Simulation summary

Formula; Space group; Case; Theory; Computed electronic band gap [eV]; experiment
beta-quartz germanium oxide; -; -; TPSS; 3.53; GeO2 (rutile, P42/mnm): band gap = 4.68 eV (10 K, optical absorption)
VAgK2Se4; Fddd; (001) plane strained biaxially by -1%; DFT-PBEsol; 0.95; -
ordered Cd0.5Zn0.5S; P3m1; (10-10)-plane biaxial strain: +2.4%, cell clamped out of plane; PBE0@PBE; 2.73; -
Co9NbTa2; P4/mmm; under 5 GPa; DFT-PBEsol; 0.00; -
LaYAl2O6; R32; +2.4% biaxial strain in the (0001) plane; HSE06@PBE; 6.72; -
VTa3S10; Pm; under 5 GPa; DFT-HSE06; 0.00; -
Hg3Li; P6_3/mmc; (0001) plane strained biaxially by +1.2%; DFT-r2SCAN; 0.00; unstrained Hg3Li (DO_19, P63/mmc): band gap = 0 eV (a metal, no gap)
BiLiS2; Amm2; -; vdW-DF-C09; 0.62; -